Relaxed structures from a DFT study of Cr on Zr's site in ZrSiO4 (I41/amd)

They can include metastable forms and reference structures, such as a clean host or a free molecule. Learned potentials proposed many of the starting structures, and made any amorphous part.

A periodic cell (CrO64Si16Zr15, charge +2), relaxed in r2SCAN with forces of up to 0.20 eV/Å left:
96
Lattice="6.6226 -6.6226 5.988 6.6226 6.6226 5.988 -6.6226 -6.6226 5.988" pbc="T T T"
O -1.217 -1.657 2.662
O 1.217 -1.657 2.664
Si 0 -1.657 3.741
Zr 3.31 1.654 3.743
O 3.373 -2.876 4.183
O 3.373 -0.437 4.181
O 0 -2.873 4.821
O -0.001 -0.442 4.821
Zr 0.001 -4.974 5.235
Si 3.427 -1.655 5.245
O -4.544 -4.954 5.67
O -2.096 -4.966 5.657
O 2.098 -4.965 5.657
O 4.542 -4.953 5.669
O 4.546 1.639 5.67
O 2.095 1.653 5.656
O 2.219 -1.657 6.334
O 4.739 -1.655 6.301
Si -3.315 -4.965 6.735
Si 3.315 -4.964 6.737
Zr 0 -1.654 6.724
Cr 6.623 -1.653 6.735
Si 3.314 1.65 6.734
Zr 6.625 4.968 6.753
O 0.001 -6.188 7.146
O 6.623 -6.061 7.138
O 6.623 2.745 7.138
O 0.001 -3.739 7.16
O 6.624 -3.547 7.166
O 6.624 0.229 7.172
O -3.313 -6.183 7.814
O 3.312 -6.183 7.815
O -3.327 -3.736 7.802
O 3.326 -3.735 7.803
O 3.327 0.423 7.802
O 3.314 2.868 7.814
Zr -3.306 -8.281 8.235
Zr 3.305 -8.28 8.239
Si 0.001 -4.969 8.221
Si 6.622 -4.853 8.227
Si 6.624 1.541 8.231
Zr 3.284 -1.655 8.259
O -1.213 -1.656 8.648
O 1.214 -1.656 8.647
O 5.449 -1.657 8.556
O 7.796 -1.657 8.554
O -1.212 -8.276 8.69
O 1.212 -8.276 8.69
O -1.213 -4.984 9.306
O 1.214 -4.983 9.306
O 5.403 -4.906 9.29
O 7.842 -4.907 9.29
O 5.401 1.593 9.29
O 7.845 1.593 9.291
Zr 3.314 -4.969 9.732
Si 0 -1.655 9.73
Si 6.624 -1.657 9.696
Zr 3.31 1.655 9.731
Zr 9.937 1.657 9.728
Si 0 -8.278 9.761
O 3.249 -9.501 10.17
O 3.25 -7.058 10.171
O 3.327 -2.869 10.151
O 9.92 -2.869 10.152
O 3.328 -0.444 10.152
O 9.918 -0.444 10.153
O 0 -2.869 10.813
O 6.624 -2.867 10.768
O 0 -0.444 10.815
O 6.624 -0.446 10.769
O 0 -9.453 10.9
O 0.001 -7.107 10.906
Zr -0.002 -11.615 11.2
Si 3.197 -8.279 11.231
Zr 6.621 -4.961 11.225
Zr 0.001 -4.94 11.196
Si 3.313 -1.657 11.238
Si 9.933 -1.657 11.238
O 4.526 -4.97 11.645
O 2.079 -4.984 11.659
O 1.885 -8.279 12.288
O 4.403 -8.28 12.322
O 2.084 -1.657 12.299
O 4.532 -1.656 12.311
O 8.715 -1.657 12.313
O 11.162 -1.657 12.3
Si 3.308 -4.971 12.725
Zr 6.623 -1.659 12.724
O 6.623 -6.196 13.148
O 6.623 -3.747 13.136
O 3.295 -6.202 13.79
O 3.309 -3.753 13.804
Zr 3.34 -8.279 14.248
Si 6.622 -4.967 14.209
O 5.41 -4.952 15.295
O 7.836 -4.953 15.295

A periodic cell (CrO64Si16Zr15, atomic moments summing to 1.8 μB), relaxed in r2SCAN with forces of up to 0.15 eV/Å left:
96
Lattice="6.6226 -6.6226 5.988 6.6226 6.6226 5.988 -6.6226 -6.6226 5.988" pbc="T T T"
O -1.224 -1.66 2.669
O 1.224 -1.66 2.669
Si 0 -1.65 3.736
Zr 3.303 1.65 3.74
O 3.383 -2.874 4.181
O 3.352 -0.435 4.187
O 0 -2.859 4.826
O -0.001 -0.429 4.805
Zr 0.001 -4.956 5.243
Si 3.424 -1.655 5.262
O -4.523 -4.993 5.654
O -2.087 -4.962 5.669
O 2.088 -4.962 5.669
O 4.524 -4.993 5.655
O 2.091 1.657 5.661
O 4.532 1.665 5.663
O 2.173 -1.661 6.317
O 4.654 -1.657 6.351
Si -3.314 -4.972 6.735
Si 3.314 -4.973 6.735
Zr 0.001 -1.653 6.72
Si 3.312 1.658 6.737
Zr 6.622 4.985 6.732
Cr 6.622 -1.529 6.91
O 0.001 -6.173 7.143
O 6.624 -3.631 7.115
O 6.623 2.845 7.147
O 6.622 -6.13 7.17
O 0 -3.737 7.18
O 6.623 0.399 7.171
O -3.319 -6.19 7.813
O 3.319 -6.19 7.815
O -3.311 -3.751 7.808
O 3.312 -3.752 7.808
O 3.335 0.432 7.8
O 3.302 2.878 7.812
Zr -3.296 -8.276 8.248
Zr 3.295 -8.277 8.245
Si 0 -4.974 8.237
Si 6.623 -4.859 8.197
Zr 3.316 -1.657 8.226
Si 6.623 1.641 8.239
O -1.218 -1.655 8.644
O 1.218 -1.655 8.643
O 5.452 -1.617 8.596
O 7.795 -1.616 8.596
O -1.211 -8.209 8.665
O 1.212 -8.211 8.667
O -1.214 -5.009 9.318
O 1.214 -5.009 9.318
O 5.408 -4.913 9.291
O 7.838 -4.914 9.291
O 5.402 1.662 9.31
O 7.844 1.661 9.309
Zr 3.319 -4.972 9.728
Si 0 -1.67 9.727
Si 6.624 -1.636 9.733
Zr 3.3 1.652 9.731
Zr 9.946 1.653 9.732
Si 0 -8.325 9.761
O 3.333 -2.873 10.146
O 9.912 -2.873 10.146
O 3.351 -0.447 10.146
O 9.896 -0.447 10.145
O 3.243 -9.496 10.169
O 3.272 -7.058 10.175
O -0.003 -9.681 10.579
O 0 -2.9 10.793
O 6.622 -2.859 10.79
O 0.001 -0.463 10.816
O 6.621 -0.423 10.799
O 0 -7.192 10.951
Zr 0 -11.58 11.215
Zr 0.001 -5.005 11.235
Zr 6.624 -4.956 11.208
Si 3.32 -1.659 11.229
Si 9.927 -1.659 11.229
Si 3.199 -8.278 11.25
O 4.533 -4.966 11.649
O 2.092 -4.958 11.652
O 1.969 -8.28 12.339
O 4.451 -8.283 12.306
O 2.094 -1.658 12.295
O 4.537 -1.66 12.307
O 8.709 -1.659 12.306
O 11.153 -1.658 12.294
Si 3.312 -4.965 12.725
Zr 6.624 -1.644 12.749
O 6.623 -6.195 13.11
O 6.622 -3.747 13.163
O 3.288 -6.191 13.788
O 3.323 -3.745 13.8
Zr 3.306 -8.281 14.214
Si 6.623 -4.996 14.213
O 5.385 -5.069 15.256
O 7.861 -5.066 15.257

A periodic cell (CrO64Si16Zr15, charge -2, atomic moments summing to 3.5 μB), relaxed in r2SCAN with forces of up to 0.11 eV/Å left:
96
Lattice="6.6226 -6.6226 5.988 6.6226 6.6226 5.988 -6.6226 -6.6226 5.988" pbc="T T T"
O -1.225 -1.657 2.679
O 1.225 -1.656 2.681
Si 0 -1.657 3.742
Zr 3.317 1.66 3.743
O 3.337 -2.873 4.171
O 3.337 -0.44 4.17
O 0 -2.881 4.805
O 0 -0.433 4.805
Zr 0 -4.977 5.232
Si 3.353 -1.656 5.264
O -4.522 -4.972 5.659
O -2.089 -4.964 5.668
O 2.09 -4.964 5.668
O 4.522 -4.971 5.659
O 2.088 1.651 5.667
O 4.523 1.659 5.659
O 2.086 -1.657 6.289
O 4.537 -1.656 6.359
Si -3.313 -4.967 6.736
Si 3.313 -4.966 6.736
Zr 0 -1.654 6.74
Cr 6.624 -1.656 6.72
Si 3.313 1.653 6.735
Zr 6.624 4.966 6.734
O 0.001 -3.746 7.144
O 6.624 -3.747 7.112
O 6.623 0.435 7.112
O 0.001 -6.178 7.171
O 6.623 -6.195 7.183
O 6.623 2.882 7.184
O -3.314 -6.19 7.805
O 3.314 -6.19 7.805
O -3.308 -3.757 7.814
O 3.308 -3.757 7.814
O 3.308 0.444 7.813
O 3.315 2.876 7.804
Zr -3.303 -8.281 8.236
Zr 3.303 -8.28 8.241
Si 0 -4.951 8.234
Si 6.623 -4.929 8.209
Zr 3.368 -1.656 8.225
Si 6.623 1.616 8.21
O -1.223 -8.278 8.613
O 1.223 -8.279 8.612
O -1.221 -1.657 8.652
O 1.221 -1.657 8.652
O 5.316 -1.657 8.837
O 7.93 -1.656 8.838
O -1.232 -4.922 9.283
O 1.233 -4.921 9.283
O 5.406 -4.944 9.301
O 7.84 -4.944 9.302
O 5.404 1.63 9.301
O 7.841 1.63 9.302
Si 0.001 -8.279 9.706
Zr 3.308 -4.962 9.732
Si 0 -1.656 9.73
Zr 3.305 1.649 9.731
Zr 9.941 1.65 9.728
Si 6.623 -1.657 9.752
O 3.286 -9.497 10.159
O 3.286 -7.061 10.159
O 3.264 -2.889 10.175
O 9.982 -2.889 10.176
O 3.265 -0.424 10.176
O 9.982 -0.424 10.177
O 0 -9.584 10.624
O 0.001 -6.973 10.623
O -0.001 -2.877 10.807
O 6.622 -2.88 10.845
O -0.001 -0.436 10.808
O 6.622 -0.434 10.846
Zr 0 -11.536 11.234
Zr 0.001 -5.022 11.234
Zr 6.621 -4.959 11.223
Si 3.295 -1.657 11.225
Si 9.951 -1.657 11.225
Si 3.271 -8.279 11.251
O 2.1 -4.964 11.647
O 4.534 -4.971 11.656
O 2.087 -8.28 12.347
O 4.536 -8.28 12.277
O 2.09 -1.656 12.315
O 4.522 -1.656 12.287
O 8.724 -1.657 12.288
O 11.156 -1.657 12.316
Si 3.31 -4.969 12.724
Zr 6.622 -1.658 12.722
O 6.623 -6.189 13.133
O 6.623 -3.757 13.161
O 3.314 -6.18 13.801
O 3.308 -3.746 13.793
Zr 3.255 -8.279 14.214
Si 6.623 -4.984 14.223
O 5.39 -5.014 15.272
O 7.856 -5.014 15.272

A periodic cell (CrO64Si16Zr15, charge -4), relaxed in r2SCAN with forces of up to 0.26 eV/Å left:
96
Lattice="6.6226 -6.6226 5.988 6.6226 6.6226 5.988 -6.6226 -6.6226 5.988" pbc="T T T"
O -1.226 -1.661 2.692
O 1.227 -1.66 2.693
Si 0 -1.659 3.749
Zr 3.325 1.662 3.746
O 3.345 -2.875 4.164
O 3.343 -0.443 4.165
O 0 -2.889 4.801
O 0.001 -0.429 4.801
Zr 0 -4.994 5.227
Si 3.372 -1.659 5.263
O -4.526 -4.958 5.669
O -2.092 -4.976 5.669
O 2.092 -4.976 5.669
O 4.525 -4.958 5.668
O 4.526 1.643 5.669
O 2.09 1.659 5.67
O 2.071 -1.663 6.251
O 4.534 -1.658 6.363
Si -3.312 -4.975 6.737
Si 3.313 -4.974 6.737
Zr -0.001 -1.655 6.726
Si 3.312 1.657 6.737
Zr 6.624 4.961 6.745
O 0 -3.753 7.144
O 0 -6.179 7.157
O 6.623 -6.184 7.19
O 6.623 -3.727 7.165
O 6.622 0.406 7.165
O 6.623 2.862 7.19
Cr 6.622 -1.656 7.401
O -3.317 -6.202 7.798
O 3.317 -6.202 7.797
O -3.294 -3.776 7.817
O 3.294 -3.777 7.817
O 3.296 0.457 7.815
O 3.317 2.882 7.799
Zr -3.294 -8.283 8.238
Zr 3.295 -8.282 8.243
Si 0 -4.96 8.232
Si 6.623 -4.933 8.227
Zr 3.319 -1.659 8.209
Si 6.623 1.611 8.229
O -1.22 -8.278 8.611
O 1.22 -8.277 8.61
O -1.206 -1.657 8.65
O 1.206 -1.657 8.649
O 5.158 -1.666 8.905
O 8.087 -1.665 8.905
O 5.403 -4.957 9.312
O 7.844 -4.957 9.312
O -1.232 -4.931 9.276
O 1.233 -4.931 9.275
O 5.402 1.637 9.312
O 7.844 1.637 9.311
Si 0 -8.281 9.72
Zr 3.3 -4.96 9.735
Si 0 -1.658 9.741
Si 6.623 -1.656 9.655
Zr 3.296 1.642 9.731
Zr 9.948 1.642 9.729
O 3.277 -9.499 10.152
O 3.281 -7.064 10.153
O 3.199 -2.902 10.199
O 10.045 -2.903 10.199
O 3.205 -0.415 10.202
O 10.04 -0.415 10.202
O 0 -9.606 10.596
O 0 -6.962 10.604
O 0 -2.883 10.81
O 6.624 -2.874 10.796
O 0 -0.434 10.813
O 6.623 -0.444 10.8
Si 3.252 -8.282 11.249
Zr 6.621 -4.945 11.219
Si 3.274 -1.661 11.227
Si 9.972 -1.661 11.226
Zr 0.001 -11.493 11.254
Zr 0 -5.07 11.254
O 2.096 -4.98 11.658
O 4.531 -4.963 11.657
O 4.552 -8.285 12.238
O 2.09 -8.28 12.35
O 2.089 -1.659 12.337
O 4.515 -1.662 12.273
O 8.732 -1.663 12.274
O 11.156 -1.659 12.337
Si 3.311 -4.965 12.725
Zr 6.622 -1.661 12.686
O 6.623 -6.187 13.129
O 6.623 -3.76 13.151
O 3.327 -6.165 13.803
O 3.305 -3.74 13.788
Zr 3.304 -8.28 14.195
Si 6.623 -4.983 14.22
O 5.391 -5.016 15.265
O 7.854 -5.017 15.264

A periodic cell (CrO64Si16Zr15, charge -4, atomic moments summing to 2 μB), relaxed in r2SCAN with forces of up to 0.13 eV/Å left:
96
Lattice="6.6226 -6.6226 5.988 6.6226 6.6226 5.988 -6.6226 -6.6226 5.988" pbc="T T T"
O -1.219 -1.648 2.683
O 1.221 -1.648 2.68
Si 0.002 -1.65 3.743
Zr 3.315 1.657 3.742
O 3.337 -2.866 4.174
O 3.339 -0.445 4.182
O 0.004 -2.871 4.801
O 0.003 -0.432 4.809
Zr 0 -4.977 5.223
Si 3.357 -1.66 5.268
O -4.533 -4.968 5.67
O -2.096 -4.955 5.671
O 2.095 -4.958 5.673
O 4.532 -4.965 5.667
O 2.092 1.657 5.673
O 4.532 1.661 5.669
O 2.098 -1.663 6.3
O 4.545 -1.662 6.36
Si -3.316 -4.962 6.736
Si 3.318 -4.96 6.736
Zr -0.001 -1.656 6.73
Cr 6.622 -1.658 6.705
Si 3.315 1.653 6.736
Zr 6.623 4.967 6.744
O -0.001 -3.744 7.148
O 6.622 -3.743 7.11
O 6.621 0.434 7.104
O -0.003 -6.175 7.167
O 6.622 -6.187 7.173
O 6.621 2.876 7.18
O -3.313 -6.188 7.796
O 3.318 -6.186 7.796
O -3.309 -3.749 7.807
O 3.313 -3.748 7.808
O 3.31 0.434 7.8
O 3.32 2.871 7.803
Zr -3.3 -8.28 8.245
Zr 3.302 -8.28 8.25
Si 0 -4.953 8.23
Si 6.623 -4.927 8.205
Zr 3.368 -1.657 8.237
Si 6.622 1.611 8.207
O -1.22 -8.273 8.617
O 1.219 -8.273 8.611
O -1.219 -1.654 8.654
O 1.219 -1.654 8.653
O 5.322 -1.649 8.831
O 7.928 -1.649 8.838
O -1.222 -4.922 9.284
O 1.226 -4.921 9.281
O 5.413 -4.948 9.295
O 7.835 -4.946 9.294
O 5.41 1.625 9.293
O 7.836 1.624 9.291
Si 0.002 -8.277 9.7
Zr 3.31 -4.966 9.732
Si 0.001 -1.656 9.729
Zr 3.308 1.652 9.731
Zr 9.937 1.651 9.73
Si 6.623 -1.652 9.754
O 3.279 -9.491 10.163
O 3.278 -7.066 10.172
O 3.257 -2.88 10.173
O 9.991 -2.88 10.173
O 3.258 -0.433 10.181
O 9.99 -0.433 10.182
O 0.004 -9.578 10.624
O 0.004 -6.98 10.63
O 0.001 -2.876 10.804
O 6.622 -2.875 10.838
O 0.001 -0.441 10.809
O 6.622 -0.437 10.849
Zr 0.001 -11.537 11.222
Zr 0 -5.02 11.22
Zr 6.621 -4.955 11.216
Si 3.29 -1.66 11.229
Si 9.955 -1.66 11.229
Si 3.263 -8.282 11.255
O 2.089 -4.959 11.659
O 4.529 -4.966 11.659
O 4.525 -8.286 12.284
O 2.084 -1.661 12.316
O 4.514 -1.667 12.289
O 8.732 -1.667 12.289
O 11.161 -1.661 12.316
O 2.079 -8.285 12.352
Si 3.308 -4.968 12.724
Zr 6.622 -1.659 12.721
O 6.622 -6.196 13.13
O 6.62 -3.766 13.162
O 3.314 -6.189 13.787
O 3.308 -3.749 13.792
Zr 3.257 -8.279 14.226
Si 6.622 -4.992 14.219
O 5.4 -5.026 15.273
O 7.847 -5.026 15.27

A periodic cell (CrO64Si16Zr15, charge -1, atomic moments summing to 2.7 μB), relaxed in r2SCAN with forces of up to 0.18 eV/Å left:
96
Lattice="6.6226 -6.6226 5.988 6.6226 6.6226 5.988 -6.6226 -6.6226 5.988" pbc="T T T"
O -1.22 -1.657 2.663
O 1.224 -1.657 2.664
Si 0.002 -1.657 3.729
Zr 3.317 1.656 3.743
O 3.349 -2.874 4.172
O 3.35 -0.44 4.172
O 0.002 -2.873 4.806
O 0.002 -0.44 4.804
Zr 0.001 -4.963 5.235
Si 3.396 -1.657 5.261
O -4.525 -4.975 5.656
O -2.09 -4.966 5.667
O 2.09 -4.964 5.666
O 4.526 -4.977 5.655
O 2.089 1.65 5.666
O 4.526 1.666 5.656
O 2.13 -1.657 6.302
O 4.6 -1.659 6.346
Si -3.315 -4.97 6.734
Si 3.316 -4.969 6.733
Zr 0 -1.652 6.723
Si 3.315 1.655 6.732
Zr 6.624 4.966 6.72
O 0.001 -3.738 7.14
Cr 6.604 -1.656 7.108
O 0.001 -6.173 7.167
O 6.624 -6.151 7.162
O 6.617 -3.678 7.168
O 6.615 0.366 7.17
O 6.624 2.838 7.164
O -3.316 -6.189 7.807
O 3.315 -6.189 7.807
O -3.318 -3.753 7.806
O 3.32 -3.752 7.805
O 3.323 0.438 7.804
O 3.314 2.875 7.805
Zr -3.297 -8.281 8.238
Zr 3.3 -8.281 8.24
Si 0.001 -4.946 8.231
Si 6.622 -4.917 8.222
Zr 3.321 -1.656 8.207
Si 6.622 1.604 8.223
O -1.217 -8.277 8.63
O 1.22 -8.277 8.63
O -1.22 -1.657 8.645
O 1.218 -1.656 8.646
O 5.413 -1.659 8.703
O 7.83 -1.655 8.698
O -1.232 -4.915 9.28
O 1.234 -4.915 9.28
O 5.405 -4.948 9.309
O 7.841 -4.946 9.307
O 5.404 1.637 9.309
O 7.841 1.633 9.307
Si 0.002 -8.279 9.737
Zr 3.308 -4.968 9.731
Si -0.002 -1.656 9.729
Zr 3.304 1.656 9.726
Zr 9.94 1.654 9.726
Si 6.626 -1.656 9.788
O 3.319 -2.874 10.148
O 9.924 -2.875 10.148
O 3.321 -0.438 10.15
O 9.925 -0.437 10.15
O 3.279 -9.497 10.159
O 3.278 -7.061 10.159
O 0 -9.586 10.648
O 0.001 -6.975 10.653
O 0 -2.878 10.803
O 6.625 -2.882 10.835
O 0 -0.437 10.805
O 6.622 -0.431 10.835
Zr 0 -11.524 11.217
Si 3.233 -8.279 11.248
Zr -0.001 -5.035 11.22
Zr 6.622 -4.974 11.227
Si 3.312 -1.657 11.222
Si 9.935 -1.657 11.22
O 2.095 -4.959 11.644
O 4.533 -4.969 11.654
O 2.033 -8.281 12.334
O 4.501 -8.28 12.287
O 2.093 -1.656 12.294
O 4.532 -1.656 12.294
O 8.716 -1.656 12.294
O 11.152 -1.657 12.294
Si 3.308 -4.966 12.72
Zr 6.623 -1.658 12.757
O 6.623 -6.196 13.128
O 6.623 -3.761 13.158
O 3.303 -6.183 13.791
O 3.308 -3.747 13.795
Zr 3.296 -8.277 14.191
Si 6.623 -4.99 14.22
O 5.39 -5.024 15.269
O 7.856 -5.024 15.269

A periodic cell (CrO64Si16Zr15, charge +1, atomic moments summing to 0.9 μB), relaxed in r2SCAN with forces of up to 0.22 eV/Å left:
96
Lattice="6.6226 -6.6226 5.988 6.6226 6.6226 5.988 -6.6226 -6.6226 5.988" pbc="T T T"
O -1.215 -1.655 2.661
O 1.216 -1.654 2.663
Si 0 -1.655 3.742
Zr 3.308 1.652 3.743
O 3.348 -2.873 4.178
O 3.348 -0.435 4.178
O 0 -2.87 4.822
O 0 -0.438 4.82
Zr 0 -4.965 5.227
Si 3.403 -1.654 5.25
O -4.53 -4.97 5.666
O -2.088 -4.968 5.663
O 2.089 -4.968 5.662
O 4.53 -4.97 5.664
O 2.088 1.66 5.661
O 4.531 1.662 5.665
O 2.174 -1.655 6.324
O 4.659 -1.655 6.318
Si -3.309 -4.968 6.738
Si 3.309 -4.968 6.737
Zr 0 -1.651 6.729
Cr 6.625 -1.657 6.736
Si 3.308 1.659 6.736
Zr 6.624 4.967 6.743
O 6.623 -6.101 7.148
O 6.623 2.792 7.147
O 0.001 -6.189 7.15
O 0.001 -3.744 7.171
O 6.623 -3.619 7.154
O 6.623 0.309 7.155
O -3.309 -6.189 7.812
O 3.309 -6.188 7.811
O -3.307 -3.747 7.81
O 3.306 -3.748 7.81
O 3.308 0.438 7.808
O 3.309 2.88 7.811
Zr -3.309 -8.278 8.245
Zr 3.311 -8.277 8.249
Si 0 -4.974 8.233
Si 6.623 -4.874 8.224
Zr 3.302 -1.654 8.221
Si 6.623 1.565 8.222
O 5.453 -1.656 8.543
O 7.791 -1.655 8.541
O -1.212 -8.274 8.701
O 1.212 -8.274 8.7
O -1.217 -1.654 8.652
O 1.217 -1.654 8.651
O -1.212 -4.997 9.318
O 1.213 -4.996 9.318
O 5.405 -4.927 9.296
O 7.841 -4.928 9.297
O 5.405 1.62 9.296
O 7.841 1.621 9.296
Zr 3.317 -4.97 9.733
Si 0 -1.653 9.731
Si 6.623 -1.655 9.687
Zr 3.315 1.662 9.731
Zr 9.93 1.662 9.729
Si 0 -8.275 9.774
O 3.341 -2.865 10.142
O 9.904 -2.865 10.143
O 3.343 -0.443 10.143
O 9.903 -0.442 10.144
O 3.275 -9.496 10.166
O 3.275 -7.056 10.166
O 0 -2.871 10.809
O 6.624 -2.864 10.763
O 0 -0.438 10.811
O 6.624 -0.444 10.762
O -0.001 -9.446 10.917
O 0 -7.107 10.92
Zr 0.001 -11.596 11.235
Si 3.22 -8.276 11.237
Zr 0 -4.955 11.236
Zr 6.62 -4.966 11.221
Si 3.32 -1.654 11.229
Si 9.926 -1.654 11.229
O 4.534 -4.962 11.65
O 2.092 -4.96 11.653
O 1.965 -8.277 12.305
O 4.448 -8.277 12.312
O 2.09 -1.654 12.292
O 4.537 -1.654 12.309
O 8.71 -1.654 12.311
O 11.155 -1.654 12.293
Si 3.314 -4.963 12.725
Zr 6.622 -1.655 12.728
O 6.624 -3.739 13.141
O 6.623 -6.187 13.158
O 3.314 -6.184 13.796
O 3.314 -3.743 13.8
Zr 3.321 -8.275 14.21
Si 6.623 -4.957 14.219
O 5.411 -4.935 15.306
O 7.835 -4.935 15.305

A periodic cell (CrO64Si16Zr15, atomic moments summing to 1.8 μB), relaxed in r2SCAN with forces of up to 0.14 eV/Å left:
96
Lattice="6.6226 -6.6226 5.988 6.6226 6.6226 5.988 -6.6226 -6.6226 5.988" pbc="T T T"
O -1.213 -1.657 2.667
O 1.214 -1.656 2.667
Si 0 -1.656 3.75
Zr 3.309 1.657 3.74
O 3.335 -2.875 4.171
O 3.338 -0.438 4.172
O 0 -2.882 4.814
O 0 -0.431 4.814
Zr 0 -4.983 5.228
Si 3.378 -1.657 5.254
O -4.531 -4.956 5.667
O -2.089 -4.968 5.657
O 2.089 -4.968 5.658
O 4.531 -4.956 5.667
O 4.531 1.644 5.667
O 2.089 1.655 5.658
O 2.141 -1.656 6.315
O 4.616 -1.659 6.326
Cr 6.625 -1.656 6.535
Si -3.307 -4.966 6.735
Si 3.307 -4.966 6.735
Zr 0.001 -1.658 6.742
Si 3.308 1.653 6.735
Zr 6.622 4.966 6.754
O 6.621 -3.606 7.115
O 6.625 0.293 7.115
O -0.001 -6.192 7.157
O 6.623 -6.096 7.153
O 0.001 -3.749 7.166
O 6.623 2.783 7.154
O -3.314 -6.19 7.806
O 3.314 -6.191 7.806
O -3.293 -3.753 7.813
O 3.294 -3.753 7.814
O 3.293 0.44 7.813
O 3.314 2.878 7.807
Zr -3.315 -8.278 8.243
Zr 3.315 -8.279 8.239
Si 0 -4.973 8.231
Si 6.623 -4.84 8.205
Zr 3.348 -1.656 8.238
Si 6.623 1.527 8.205
O -1.219 -8.283 8.662
O 1.22 -8.276 8.662
O -1.219 -1.656 8.657
O 1.219 -1.656 8.657
O 5.364 -1.652 8.704
O 7.878 -1.661 8.701
O -1.213 -4.995 9.316
O 1.212 -4.997 9.316
O 5.404 -4.905 9.285
O 7.841 -4.903 9.284
O 5.405 1.589 9.285
O 7.841 1.591 9.285
Si 0 -8.279 9.717
Zr 3.313 -4.966 9.728
Si 0 -1.657 9.732
Si 6.622 -1.657 9.705
Zr 3.315 1.652 9.728
Zr 9.931 1.653 9.729
O 3.286 -9.497 10.159
O 3.289 -7.061 10.159
O 3.288 -2.883 10.169
O 9.959 -2.883 10.168
O 3.286 -0.429 10.169
O 9.956 -0.431 10.168
O 0 -2.875 10.818
O 6.619 -2.868 10.808
O 0 -0.439 10.819
O 6.627 -0.445 10.808
O 0.007 -9.448 10.855
O -0.005 -7.111 10.855
Zr 0 -11.589 11.231
Si 3.247 -8.279 11.242
Zr 0 -4.971 11.232
Zr 6.624 -4.952 11.214
Si 3.299 -1.656 11.232
Si 9.946 -1.657 11.231
O 4.534 -4.968 11.646
O 2.092 -4.979 11.654
O 2.008 -8.277 12.314
O 4.484 -8.28 12.303
O 2.08 -1.657 12.31
O 4.521 -1.655 12.305
O 8.724 -1.659 12.304
O 11.167 -1.656 12.308
Si 3.315 -4.97 12.723
Zr 6.624 -1.656 12.7
O 6.625 -3.744 13.145
O 6.622 -6.187 13.153
O 3.329 -6.183 13.801
O 3.309 -3.745 13.794
Zr 3.274 -8.28 14.226
Si 6.623 -4.963 14.219
O 5.41 -4.94 15.303
O 7.836 -4.941 15.303

A periodic cell (CrO64Si16Zr15, charge +1, atomic moments summing to 0.9 μB), relaxed in r2SCAN with forces of up to 0.20 eV/Å left:
96
Lattice="6.6226 -6.6226 5.988 6.6226 6.6226 5.988 -6.6226 -6.6226 5.988" pbc="T T T"
O -1.224 -1.66 2.667
O 1.224 -1.66 2.667
Si 0 -1.649 3.734
Zr 3.302 1.649 3.74
O 3.404 -2.875 4.186
O 3.372 -0.433 4.191
O 0 -2.859 4.825
O 0 -0.43 4.805
Zr 0 -4.958 5.249
Si 3.449 -1.654 5.258
O -4.532 -4.982 5.657
O -2.092 -4.96 5.666
O 2.092 -4.96 5.666
O 4.532 -4.982 5.657
O 4.545 1.647 5.67
O 2.098 1.654 5.658
O 2.211 -1.66 6.324
O 4.719 -1.651 6.346
Si -3.317 -4.97 6.734
Si 3.318 -4.97 6.735
Zr 0.001 -1.651 6.711
Si 3.317 1.653 6.737
Zr 6.622 4.989 6.739
Cr 6.623 -1.524 6.916
O 0 -6.17 7.139
O 6.623 -3.572 7.125
O 6.623 2.81 7.136
O 6.623 -6.093 7.161
O 0 -3.73 7.173
O 6.623 0.336 7.186
O -3.321 -6.184 7.817
O 3.32 -6.184 7.818
O -3.329 -3.741 7.802
O 3.329 -3.741 7.803
O 3.353 0.419 7.795
O 3.303 2.871 7.817
Zr -3.292 -8.277 8.244
Zr 3.292 -8.277 8.241
Si 0 -4.968 8.228
Si 6.623 -4.836 8.201
Zr 3.297 -1.658 8.247
Si 6.623 1.631 8.247
O -1.214 -1.653 8.639
O 1.215 -1.653 8.639
O 5.459 -1.621 8.59
O 7.786 -1.621 8.59
O -1.211 -8.208 8.664
O 1.211 -8.209 8.665
O -1.213 -4.997 9.312
O 1.213 -4.997 9.312
O 5.406 -4.895 9.288
O 7.839 -4.894 9.289
O 5.399 1.644 9.304
O 7.847 1.644 9.304
Zr 3.32 -4.973 9.728
Si 0 -1.667 9.727
Si 6.623 -1.638 9.743
Zr 3.297 1.652 9.733
Zr 9.95 1.653 9.734
Si 0 -8.33 9.755
O 9.922 -2.873 10.15
O 3.346 -0.45 10.149
O 9.9 -0.45 10.148
O 3.22 -9.497 10.174
O 3.252 -7.057 10.179
O 3.324 -2.873 10.15
O 0 -9.683 10.577
O 0 -2.895 10.796
O 6.622 -2.86 10.794
O 0 -0.466 10.82
O 6.623 -0.423 10.799
O 0 -7.192 10.949
Zr 0 -11.591 11.196
Si 3.175 -8.278 11.247
Zr 0 -4.984 11.206
Zr 6.624 -4.956 11.213
Si 3.316 -1.66 11.236
Si 9.93 -1.66 11.236
O 4.526 -4.969 11.646
O 2.078 -4.976 11.658
O 1.903 -8.274 12.334
O 4.413 -8.283 12.313
O 2.089 -1.659 12.3
O 4.535 -1.661 12.31
O 8.711 -1.66 12.31
O 11.157 -1.659 12.299
Si 3.307 -4.97 12.725
Zr 6.624 -1.645 12.752
O 6.623 -6.201 13.105
O 6.623 -3.751 13.161
O 3.27 -6.204 13.783
O 3.321 -3.752 13.805
Zr 3.326 -8.282 14.235
Si 6.623 -5.001 14.207
O 5.385 -5.079 15.252
O 7.861 -5.079 15.253
